formula  symmetry  case  functional  remark  result  experimental value
Ni3B12S8  R-3m  (11-20) surface, no spin  DFT-r2SCAN  may be polar  E_surf 0.88 J/m2  -
KBrF6  R-3m  -  DFT-r2SCAN  -  self-trapping energy for holes 1.19 eV; hole polaron level depth (ε_pol − E_VBM) 2.73 eV  -
BaZnBr4  No. 88  -  r2SCAN+rVV10  -  magnetic moment per atom 0.00 Bohr magnetons per atom  -
CuHgSBr  No. 55  -  DFT-r2SCAN  -  average volume per atom 23.7 A^3/atom  volume = 23.72 Å³/atom (diffraction)
Cr2IBrCl2  No. 6  -  r2SCAN+rVV10  -  average volume per atom 26.7 A^3/atom  -
AlReO4  No. 12  -  DFT-PBE  -  average volume per atom 10.0 A^3/atom  -
HgTh(AsO4)2(100) surface  No. 82  -  HSE06, with the vacuum from r2SCAN+rVV10  -  IP_HSE06 8.40 eV; HSE06 electron affinity 4.49 eV  -
Mg(OH)2  No. 166  -  DFT-HSE06  -  computed lowest direct bandgap 6.11 eV  -
10^18.95 cm⁻³ Mg-doped GaSb from growth at 700 °C and anion share 0.5  -  -  VASP (PBEsol with hybrid band edges)  -  log10 of the hole concentration in cm⁻³ 19.00; acceptor ionization energy EA 0.0102 eV; log₁₀(compensating charge density/cm⁻³) 15.74; dopant supersaturation -0.185 eV  -
Y2ScO3Cl3  No. 12  -  DFT-r2SCAN  -  enthalpy of formation -3.38 eV per atom  -
CrB-type ZrAl  -  -  DFT (LDA)  -  enthalpy of formation -0.46 eV per atom  formation enthalpy = -85 kJ/mol
2H-SiC  -  -  DFT-HSE06  -  computed energy band gap 3.15 eV  band gap = 3.2 eV (2H)
LiPdZrTe4  No. 156  -  r2SCAN+rVV10  -  magnetic moment per atom 0.00 Bohr magnetons per atom  -
CaI2  No. 164  -  a fit to the RPA's screening (on r2SCAN's bands)  -  screening wavenumber 1.17 Å⁻¹  -
10^20 cm⁻³ Nb-doped WSe2 from growth at 1100 °C and anion share 0.3  -  -  VASP (PBEsol)  -  log10 of the hole concentration in cm⁻³ 20.00; acceptor ionization energy EA 0.0789 eV; log₁₀ of the solute saturation concentration in cm⁻³ 21.23; dopant supersaturation -0.766 eV  -
HfPt5(10-10) surface  No. 189  -  DFT-r2SCAN  -  E_surf 2.00 J/m2  -
PtO  No. 131  -  r2SCAN+rVV10  -  magnetic moment per atom 0.00 Bohr magnetons per atom  -
ScNi  Pm-3m  -  DFT-r2SCAN  -  ρ 5.53 g/cm³; decomposition energy ΔEd (compound minus competing phases) -54 meV atom⁻¹; cohesive energy (E_coh) 4.81 eV per atom; electronic DOS g(EF) 0.65 per eV per atom  -
HfTaSe4  No. 12  -  r2SCAN+rVV10  -  enthalpy of formation -1.20 eV per atom  -
YScO2Te  No. 65  -  DFT-HSE06  -  computed energy band gap 0.78 eV  -
CsBaScGe2O7  No. 2  -  DFT-r2SCAN  -  average volume per atom 15.4 A^3/atom  -
MoS2: monolayer MoS2 with 2 C and 2 H added, and 2 S removed, structure c31b6c  -  -  DFT-r2SCAN  -  ΔE vs. initial structure -0.32 eV  -
GdY2Hg3  No. 123  -  DFT-r2SCAN  the magnetic order is undecided  largest site-resolved magnetic moment 7.35 μB; magnetic polarization J 0.59 T; modulus of the electron spin polarization P(EF) 29 %; magnetic energy difference ΔE = E_other − EFM (lowest-energy other order) 2 meV per magnetic atom  -
La3Nb2N6  I4/mmm  -  DFT (LDA)  -  average volume per atom 14.6 A^3/atom  volume = 15.17 Å³/atom (155 K, diffraction)